Simulation summary

DFT-r2SCAN predicts that the (01-12) facet of Mg3V2O8 in R-3m has a surface energy of 1.2 J m-2.
r2SCAN+rVV10 gives Ba5Sb2O2 in Cc a shear modulus μ of 15 GPa and a modulus of elasticity of 39 GPa.
DFT-r2SCAN gives the (221) facet of Nb2CuSi2 in P4/mbm a surface energy of 1.8 J m-2.
Boltzmann equation in r2SCAN gives Ca2Ta2O7 in Fd-3m a wave-like tunneling fraction of the lattice thermal conductivity at 300 K from the Boltzmann transport equation with r2SCAN of 20.00 %, a ratio of largest to smallest principal lattice thermal conductivity at 300 K from the phonon Boltzmann equation at the r²SCAN level of 1.00, a lattice thermal conductivity along the least conductive direction at 300 K (r2SCAN) of 3.29 W/(m·K), a ⟨Γ/ω⟩ (phonon BTE, r2SCAN, 300 K) of 3.70 % and an orientation-averaged phonon thermal conductivity at 300 K from r²SCAN Boltzmann transport calculations of 3.29 W/(m·K).
DFT-r2SCAN predicts that Hf2ZrN4 in Pnma has a mean atomic volume of 12 Å³/atom.
DFT-r2SCAN gives Fe6GaAl in Cmmm a ΔE_f of -0.1 eV atom⁻¹.
DFT-HSE06 gives CdZn4Te5 in I-4 a calculated smallest direct band-gap energy E_g,dir of 2.14 eV.
DFT-r2SCAN predicts that Ca2ZnN2 in I4/mmm has a shear modulus μ of 49 GPa and a modulus of elasticity of 124 GPa.
DFT-HSE06 predicts that Mg4Te3S in Pmm2 has a net magnetization of 0.0 μB/atom.
DFT-HSE06 predicts that TlV2Cl8 in P-1 has a calculated band gap E_g of 0.1 eV.
r2SCAN+rVV10 predicts that Ag2CdZn3Ga2S8 in P-4 (temperature: 300) has a lattice thermal conductivity along [001] at 300 K obtained by solving the BTE with r2SCAN force constants of 2.41 W/(m·K).
DFT-r2SCAN gives RbCa2Nb3O10 in P4/mmm a ρ_calc of 4.37 g/cm^3, a decomposition energy ΔE_d (compound minus competing phases) of 46 meV atom⁻¹ and a cohesive energy of 6.30 eV atom⁻¹.
DFT-r2SCAN predicts that Cs2MnTe2 in Ibam has a mean atomic volume of 44 Å³/atom. In the lab, Cs2MnTe2 (Ibam) shows a volume of 43.20 Å³/atom (diffraction).
DFT-r2SCAN predicts that Zr4Co7Si6 in Im-3m has an incompressibility of 189 GPa.
DFT-r2SCAN gives Sc3N2S in P63/mmc an incompressibility of 166 GPa.
DFT-HSE06 gives Hg2SnSiP4 in I-4 a calculated band gap E_g of 1.2 eV.
DFT-r2SCAN gives Sc2ZnN in Cmcm a shear modulus μ of 58 GPa and a modulus of elasticity of 148 GPa.
r2SCAN+rVV10 gives CsDyCdTe3 in Cmcm a lattice contribution to the thermal conductivity at 300 K, maximized over direction (Boltzmann equation, r2SCAN functional) of 1.59 W/(m·K).
perturbation theory (r2SCAN) gives HgCd2S3 in Cmc21 (temperature: 300, bands: hse06, carriers: holes, doping: 19) an AMSET input high-frequency relative permittivity of 6.3.
DFT-HSE06 predicts that Al2SeO6 in Pnnm has a calculated band gap E_g of 5.1 eV.
DFT-r2SCAN predicts that alpha2-Ti3Al has a net magnetization of 0.0 μB/atom.
DFT-r2SCAN gives the (001) facet of V5Ge3 in I4/mcm a surface energy of 1.8 J m-2.
DFT-r2SCAN predicts that TmNi6Si4 in P-6m2 has a minimum over directions of the phonon-limited resistivity ρ at 300 K (r2SCAN, with SOC correction if any) of 17.82 uOhm cm.
Boltzmann equation in the hybrid HSE06 predicts that LiSi2N3 in Cmc21 has a wave-like tunneling fraction of κ_L at 300 K from the Boltzmann transport equation with HSE06 of 0.57 %, an anisotropy factor κ_lat(max)/κ_lat(min) at T = 300 K from the BTE with the HSE06 hybrid functional of 1.37, a κ_L along the lowest-κ direction at 300 K (HSE06, BTE) of 50.15 W/(m·K), a HSE06-BTE average phonon linewidth normalized by frequency at 300 K of 0.39 % and an average lattice thermal conductivity at 300 K (HSE06) of 61.63 W/(m·K).